crystal, symmetry, system, functional, remark, net magnetic moment [μB/atom], measured
hexagonal SnFe3, "P63/mmc, hexagonal", parallel spin configuration, SOGGA, -, 1.63, "SnFe3 (P63/mmc): net moment 1.7 μB/atom (at 2 K, by SQUID magnetometry, on a single crystal)"
Nb2MnAu9, P4/mmm, -, optB86b-vdW, -, 0.36, -
GdCuAl4Ge2, R-3m, -, r2SCAN, -, 0.89, -
tetragonal CoTaHfSi2, "I-4m2, tetragonal", -, PBEsol, -, 0.21, -
tetragonal Pt2CoCr, "P4/mmm, tetragonal", "+4.5% biaxial strain in (001), no Poisson relaxation", MGGAC, -, 1.41, -
orthorhombic BaEr2CuO5 (Er211), "Immm, orthorhombic", -, PBEsol, doubtful: a reported test of magnetic order or of stability may not show what is said of it, 0.67, -
cubic Laves phase Rh2Eu, -, "-3.6% biaxial strain in (001), no Poisson relaxation", PBEsol+SOC, -, 2.09, -
tetragonal NiCo3Zr2Si4, "P-4m2, tetragonal", -, vdW-DF-cx, -, 0.02, -
cubic IrV, "Pm-3m, cubic", -, PBEsol, -, 0.79, -
rhombohedral MoCuF6, "R-3, rhombohedral", -, PBEsol, -, 0.12, -
tetragonal V2MgO4, "I41/amd, tetragonal", -, HSE06, -, 0.00, -
Ti2Ir5Mn, Amm2, -, r2SCAN, -, 0.43, -